DFT results

Within PET-OMAD-S (machine-learned potential), AlGeRe (P4/nmm) is found to have an atomic volume of 14.3 Å^3/atom. Within DFT-PBEsol, MgCdZn2S4 (P-42m) is found to have an electron band mass of 0.18 m_0. δ-NOTa (+1.5% biaxial strain in the (001) plane) was studied in DFT-PBEsol (remark: without LO-TO splitting), where its highest Γ-point phonon frequency equals 779 1/cm. Experiment gives unstrained NOTa (P21/c) a highest zone-centre phonon of 835 cm⁻¹ (powder, Raman at ambient conditions). chalcopyrite CdP$_2$Sn (+2.25% shear strain between [001] and [100]) was studied in DFT-PBEsol, where its E$_{strained}$ − E$_{unstrained}$ equals 1.623 meV atom⁻¹ and its shear stress component equals 0.923 GPa.